{"formula": "trigonal AgC2N3", "sg": "P3121", "case": "+3% uniaxial strain along [1-100], other dimensions held", "xc": "LC-ωPBE+SOC", "calculated energy gap [eV]": 9.59}
{"formula": "cubic ordered Hf0.75Ti0.25O2", "sg": "P-43m", "xc": "HSE06", "calculated energy gap [eV]": 5.19}
{"formula": "fct iron platinum", "xc": "LDA", "magnetic moment per atom [μ_B/atom]": 1.58, "measured": "net moment 1.7 μB/atom"}
{"formula": "Mo2Si", "sg": "P4/nmm", "case": "on the lattice of Ti2Si", "xc": "PBEsol", "density of electronic states g(E) within roughly 0.2 eV on either side of the Fermi level [states/eV per atom]": 0.734, "Drude plasma energy ħω_p averaged over directions [eV]": 4.143, "basal-plane Drude plasma energy ħω_p [eV]": 4.797, "ħω_p,c [eV]": 2.337, "direction-averaged ρλ [10⁻¹⁶ Ω m²]": 11.44, "ab-plane ρ × λ [10⁻¹⁶ Ω m²]": 8.834}
{"formula": "Ti2Cu2C", "sg": "R-3m", "xc": "PBEsol", "calculated energy gap [eV]": 0.00}
{"formula": "L12 CuAu3", "case": "-1% (110) biaxial strain", "xc": "PET-MAD-S 1.6 (machine-learned potential)", "volume [A^3/atom]": 16.2, "measured": "unstrained CuAu3 (Pm-3m): volume 17.07 Å³/atom (diffraction)"}
{"formula": "monoclinic TiLa2MgO6", "sg": "C2/m", "xc": "r2SCAN+D3(BJ)-ATM", "low-frequency dielectric constant": 33.9, "measured": "TiLa2MgO6 (P21/c): static permittivity 27.6 (powder, microwave resonator)"}
{"formula": "orthorhombic Y2SeO5", "sg": "Aem2", "xc": "r2SCAN+rVV10", "m_e* [mₑ]": 1.77}
{"formula": "tetragonal Zn3Be2S4Se", "sg": "I-4m2", "xc": "PBEsol", "volume [A^3/atom]": 17.7}
{"formula": "GaB2As2Sb", "sg": "Imm2", "xc": "PBEsol", "frequency of the lowest Γ-point optical mode (negative values denote imaginary frequencies) [cm-1]": 69.48}
{"formula": "MgZn2SeTe2", "sg": "Imm2", "xc": "PBEsol", "volume [A^3/atom]": 27.5}
{"formula": "trigonal Al2NbHf3C2", "sg": "P3m1", "xc": "HSE06", "density of electronic states g(E) within roughly 0.2 eV on either side of the Fermi level [states/eV per atom]": 0.220}